PBEsol predicts that cubic Li9NTe3 (Pm-3m, #221) has a compression modulus of 37 GPa.
r2SCAN-L predicts that ZrMo2SiC4 (P3m1) (+0.5% biaxial strain in the (10-10) plane) has an electronic density of states near the Fermi level (within about 0.2 eV) of 0.340 states/eV per atom.
PET-OMat-S (machine-learned potential) predicts that tetragonal scandium aluminum nitride ScAlN2 (I4_1/amd, #141) (-3% biaxial strain in the (110) plane) has a V/N of 10 Å³/atom.
PBEsol predicts that rock-salt magnesium oxide (+3% shear strain between [001] and [110]) (remark: without LO-TO splitting) has a highest phonon wavenumber at q = 0 (without LO–TO splitting) of 389 cm^-1. As measured, unstrained MgO (rocksalt, Fm-3m) has a highest zone-centre phonon of 396.5 cm⁻¹ (single crystal, 295 K, infrared reflectance).
LDA gives gamma-indium monoselenide (R3m, #160) a theoretical direct band gap of 0.213 eV. When it is measured, the smallest direct gap is 1.35 eV (rhombohedral).
PBEsol gives tetragonal silver cobalt bromide Ag2CoBr4 (I-42m, #121) a net spin moment of 0.4 μ_B/atom.
r2SCAN+D3(BJ) predicts that monoclinic hafnium tantalum platinum sulfide HfTa2Pt2S10 (C2/m, #12) (+1.5% biaxial strain in the (100) plane, other dimensions held) has a mean nearest-neighbor separation of 2.421 angstrom, a minimum first-shell distance around Pt of 2.383 angstrom and a maximum first-shell Pt–neighbour separation r_max of 2.421 angstrom.
G0W0+BSE gives rhombohedral Mg2SrTeO6 (R-3, #148) (at 2.5 GPa) a lowest direct exciton binding energy of 1.318 eV, a first bright exciton energy EX of 6.012 eV and a BSE refractive index at 589 nm of 1.802.
r2SCAN+SOC predicts that monoclinic AlGa2PTe3 (Cm, #8) has a ΔHf of -0.4 eV/atom.
SOGGA11 predicts that cubic scandium zirconium oxide ScZr3O (Pm-3m, #221) (remark: without LO-TO splitting) has a highest phonon wavenumber at q = 0 (without LO–TO splitting) of 399 cm^-1.
r²SCAN gives tetragonal zirconium nickel silicide ZrNi2Si2 (I4/mmm, #139) an electronic density of states near the Fermi level (within about 0.2 eV) of 0.546 states/eV per atom, a Drude ħω_p (rms average over x, y and z) of 5.357 eV, an ab-plane unscreened plasma frequency of 4.675 eV, a free-carrier plasma energy in the c direction of 6.510 eV, a ⟨ρλ⟩ (orientational average) of 9.644 10⁻¹⁶ Ω m² and a basal-plane ρλ of 11.71 10⁻¹⁶ Ω m².
rVV10 predicts that 1T-tin diselenide (P-3m1, #164) (+3.38% shear strain between [11-20] and [0001]) (remark: doubtful: it relaxed to a cell whose proportions differ from the given one's by over 8%; without LO-TO splitting) has a highest phonon wavenumber at q = 0 (without LO–TO splitting) of 221 cm^-1.
SCAN predicts that cubic Ba-Al compound BaAl (Pm-3m, #221) has an electronic density of states near the Fermi level (within about 0.2 eV) of 0.831 states/eV per atom and a Fermi velocity averaged over the Fermi surface of 4.907 10⁵ m/s.
r2SCAN+rVV10 predicts that monoclinic Zn2Hg2Se3Te (Cm, #8) has a ΔHf of -0.5 eV/atom.
rVV10 predicts that tetragonal HfTe2 (hafnium ditelluride) (I4/mmm, #139) has an electronic density of states near the Fermi level (within about 0.2 eV) of 1.179 states/eV per atom.
r²SCAN predicts that In3GaAl2Sb6 (Pmm2) has a length of lattice vector a of 4.495 angstrom, a unit cell dimension b of 13.48 angstrom, a lattice parameter c of 6.362 angstrom, a calculated density of 5.162 g/cm3 and a mean nearest-neighbor separation of 2.721 angstrom.